First-principles data

crystal  space group  case  method  remark  result  lab value
In2GeSiO7  Cm  -  HSE03  -  theoretical lowest direct bandgap 4.077 eV  -
BaTiO3  C2221  +1% uniaxial strain along [001]  DFT-PBE  -  distance from O to its farthest first-shell neighbor 2.007 angstrom; mean transverse strain ε_trans -0.152 %  -
LaSnPd2  P4/mmm  -  DFT-PBE  -  formation energy from the elements -0.66 eV per atom  -
FeCo2Ni4Au  Pmm2  -  DFT-r2SCAN  doubtful: it includes the strain energy of another functional's geometry  formation energy from the elements 0.02 eV per atom  -
ordered SnS0.5Se1.5  -  2D form  DFT-PBE  doubtful  conduction band minimum below the vacuum level 5.23 eV  -
Pb2ZrTiO6  Pmm2  -2.25% biaxial strain in the (001) plane  DFT-PBEsol  -  volume 13.6 Å3/atom  -
Nb3Mo5N8  Cm  ε_[100] = +1.6%, uniaxial  PET-MAD-S 1.6 (machine-learned potential)  -  volume 10.5 Å3/atom  -
Li2IrFeO4  R-3m  external pressure of 1.5 GPa  DFT-PBE  doubtful: the run may have ended in a false, metastable or unconverged electronic or spin state  dilatation ΔV/V -1.149 %  -
ZnSiO3  Imm2  -  MACE-MPA-0 (machine-learned potential)  -  VRH shear modulus G 94.46 GPa; VRH-averaged elastic modulus E 243.7 GPa  -
Fe2O3  R-3c  -  DFT-r2SCAN  -  electronic DOS in a window of about ±0.2 eV centered on the Fermi energy 0.933 states/eV per atom; spin polarization P close to the Fermi level -34.34 %; maximum local spin moment 2.901 Bohr magnetons  ordered moment = 5 μB (α, corundum, for Fe, approximate, neutron diffraction)
Hf2ZrVSe8  P-3m1  +2% biaxial strain parallel to (0001)  revPBE  -  theoretical band gap 0.00 eV  -
RbLaS2  R-3m  -  DFT-r2SCAN  -  lattice parameter along the a axis 4.317 angstrom; length of lattice vector c 22.97 angstrom; D_calc 3.876 g cm⁻³; mean nearest-neighbour (NN) spacing 3.040 angstrom; shortest La–neighbor distance in the first coordination shell 2.922 angstrom; distance from La to its farthest first-shell neighbor 2.922 angstrom  a = 4.296 Å (X-ray diffraction)